{"compound": "orthorhombic Li2TiS3", "space_group": "Fddd", "system": "gap: G0W0, wavelength: 589, thickness: 500", "method": "r2SCAN+rVV10 with independent particles and G0W0's gap, at long wavelengths", "long-wavelength refractive index (IPA)": 2.93, "long-wavelength birefringence in the independent-particle approximation": 0.161}
{"compound": "Na2HfF6", "space_group": "P-31m", "system": "gap: HSE06, wavelength: 589, thickness: 500", "method": "r2SCAN with independent particles and HSE06's gap, at long wavelengths", "long-wavelength refractive index (IPA)": 1.43, "long-wavelength birefringence in the independent-particle approximation": 0.004}
{"compound": "cubic thallium hexafluorosilicate", "space_group": "Fm-3m", "system": "gap: own, wavelength: 589, thickness: 500", "method": "r2SCAN with independent particles and r2SCAN's gap, at long wavelengths", "long-wavelength refractive index (IPA)": 1.68, "long-wavelength birefringence in the independent-particle approximation": 0.000, "measured": "refractive index = 1.546 (powder, at 589 nm, grain immersion in white light)"}
{"compound": "K2Hg3Sn2F12", "space_group": "C2/m", "system": "gap: HSE06, wavelength: 589, thickness: 500", "method": "r2SCAN with independent particles and HSE06's gap, at long wavelengths", "long-wavelength refractive index (IPA)": 1.79, "long-wavelength birefringence in the independent-particle approximation": 0.410}
{"compound": "Ba3SrTa2O9", "space_group": "P63/m", "system": "gap: HSE06, wavelength: 589, thickness: 500", "method": "r2SCAN+rVV10 with independent particles and HSE06's gap, at long wavelengths", "long-wavelength refractive index (IPA)": 1.93, "long-wavelength birefringence in the independent-particle approximation": 0.063}
{"compound": "baddeleyite-type TiO2", "space_group": "P21/c", "system": "gap: G0W0, wavelength: 315, thickness: 500", "method": "r2SCAN with independent particles and G0W0's gap, at long wavelengths", "long-wavelength refractive index (IPA)": 2.47, "long-wavelength birefringence in the independent-particle approximation": 0.120, "measured": "TiO2 (phase not stated): refractive index = 2.9 (at 488 nm, 298 K); TiO2 (rutile, P42/mnm): size of the birefringence = 0.287 (visible)"}
{"compound": "tetragonal Li2MgGeS4", "space_group": "I-4", "system": "gap: own, wavelength: 589, thickness: 500", "method": "r2SCAN with independent particles and r2SCAN's gap, at long wavelengths", "long-wavelength refractive index (IPA)": 2.14, "long-wavelength birefringence in the independent-particle approximation": 0.016}
{"compound": "monoclinic Y2O2(O2)", "space_group": "C2/m", "system": "gap: HSE06, wavelength: 589, thickness: 500", "method": "r2SCAN+rVV10 with independent particles and HSE06's gap, at long wavelengths", "long-wavelength refractive index (IPA)": 1.92, "long-wavelength birefringence in the independent-particle approximation": 0.142}
{"compound": "GeS2", "space_group": "Pnma", "system": "gap: HSE06, wavelength: 589, thickness: 500", "method": "r2SCAN with independent particles and HSE06's gap, at long wavelengths", "long-wavelength refractive index (IPA)": 2.32, "long-wavelength birefringence in the independent-particle approximation": 0.033, "measured": "GeS2 (amorphous): refractive index = 2.1635 (at 532 nm)"}
{"compound": "monoclinic potassium metaphosphate", "space_group": "P21/c", "system": "gap: HSE06, wavelength: 589, thickness: 500", "method": "r2SCAN with independent particles and HSE06's gap, at long wavelengths", "long-wavelength refractive index (IPA)": 1.53, "long-wavelength birefringence in the independent-particle approximation": 0.021, "measured": "KPO3 (amorphous): refractive index = 1.474 (at 546.1 nm)"}
{"compound": "LiBrO3·H2O", "space_group": "P1", "system": "gap: HSE06, wavelength: 589, thickness: 500", "method": "r2SCAN with independent particles and HSE06's gap, at long wavelengths", "long-wavelength refractive index (IPA)": 1.72, "long-wavelength birefringence in the independent-particle approximation": 0.268}
{"compound": "monoclinic Sb2As2Se5I2", "space_group": "C2", "system": "gap: HSE06, wavelength: 589, thickness: 500", "method": "r2SCAN+rVV10 with independent particles and HSE06's gap, at long wavelengths", "long-wavelength refractive index (IPA)": 3.15, "long-wavelength birefringence in the independent-particle approximation": 0.394}
{"compound": "orthorhombic potassium cyanate", "space_group": "Ima2", "system": "gap: HSE06, wavelength: 589, thickness: 500", "method": "r2SCAN with independent particles and HSE06's gap, at long wavelengths", "long-wavelength refractive index (IPA)": 1.58, "long-wavelength birefringence in the independent-particle approximation": 0.198}
{"compound": "TmAg2AsS4", "space_group": "P2", "system": "gap: HSE06, wavelength: 589, thickness: 500", "method": "PBE with independent particles and HSE06's gap, at long wavelengths", "long-wavelength refractive index (IPA)": 3.11, "long-wavelength birefringence in the independent-particle approximation": 0.537}
{"compound": "Na2CuP", "space_group": "Cmcm", "system": "gap: own, wavelength: 589, thickness: 500", "method": "r2SCAN+rVV10 with independent particles and r2SCAN+rVV10's gap, at long wavelengths", "long-wavelength refractive index (IPA)": 3.14, "long-wavelength birefringence in the independent-particle approximation": 1.090}
{"compound": "LiAlCl4", "space_group": "I-4", "system": "gap: HSE06, wavelength: 589, thickness: 500", "method": "r2SCAN+rVV10 with independent particles and HSE06's gap, at long wavelengths", "long-wavelength refractive index (IPA)": 1.62, "long-wavelength birefringence in the independent-particle approximation": 0.001}